DFT results

PET-OMat-S (machine-learned potential) gives LiLuTe₂ (P3m1, #156) an atomic volume of 30.7 Å^3/atom.
PET-MAD-S 1.6 (machine-learned potential) predicts that IrRu7 (Fm-3m) has an atomic volume of 13.7 Å^3/atom.
PET-OMat-S (machine-learned potential) predicts that LiScSSe (Cc) has a heat of formation of -1.52 eV atom⁻¹.
Experiment gives unstrained Mg2GeO4 (Fd-3m) a volume of 10.01 Å³/atom (diffraction). DFT (LDA) predicts that Mg2GeO4 (Fd-3m) (-1% biaxial strain in the (001) plane) has an atomic volume of 9.7 Å^3/atom.
MACE-MPA-0 (machine-learned potential) predicts that Zr₂CoNi (P2₁/m, #11) (+0.5% isotropic strain within the (001) plane) has a lowest ω_opt(Γ) (< 0 if imaginary) of 71.25 cm⁻¹.
DFT-PBEsol gives Ta2Nb3HfC6 (P3m1) (on the lattice of Ta2Nb3VC6) a calculated energy band gap of 0.00 eV.
HISS gives Sn₂AsS (R-3m, #166) (-3.6% uniaxial deformation along [11-20], cell otherwise fixed) a density of states within about 0.2 eV of the Fermi energy of 0.364 states/eV per atom, an average electron speed at the Fermi level of 8.211 10⁵ m/s and an applied uniaxial stress (σ > 0 for tension) of -3.704 GPa.
DFT-r2SCAN gives RbAu₃S₂ (P-3m1, #164) (remark: doubtful: two programs disagree under PBEsol) a CBM effective mass of 0.37 m_e.
DFT-r2SCAN gives GaAl₄Sb₅ (R3m, #160) a density of 4.450 g cm⁻³, a mean nearest-neighbour (NN) spacing of 2.669 Å, a lattice parameter along the a axis of 4.363 Å, a length of lattice vector c of 53.41 Å and an average Sb-site bond length (4 nearest neighbors) of 2.671 Å.
DFT-PBEsol predicts that Be₂SnSiAs₄ (I-4, #82) (+1.6% isotropic strain within the (110) plane) has a calculated energy band gap of 0.45 eV.
DFT-r2SCAN gives BaSrCdMoO₆ (F-43m, #216) a lowest ω_opt(Γ) (< 0 if imaginary) of -154.7 cm⁻¹, a relative permittivity ε_r (electronic contribution, averaged over directions) of 4.665, a mean long-wavelength refractive index of 2.160 and an optical anisotropy Δn (n_e − n_o) of 0.000.
DFT-r2SCAN gives InGa₃NAs₃ (Pm, #6) (+3% isotropic strain within the (010) plane) (remark: without LO-TO splitting) a highest-frequency Γ mode without LO–TO splitting of 509 cm⁻¹.